Simulation summary

Task: estimate the CAM-B3LYP result for tetragonal Na2MnGe2Se6 (I4/mcm) (on the r2SCAN+rVV10 structure).
Answer: computed electronic band gap 5.02 eV
In the lab, it shows an optical gap of 1.93 eV (an indirect gap, at an unstated temperature, by UV-vis-NIR spectroscopy).

Task: estimate the r2SCANh result for orthorhombic AlOCl (Pmmn).
Answer: computed electronic band gap 7.45 eV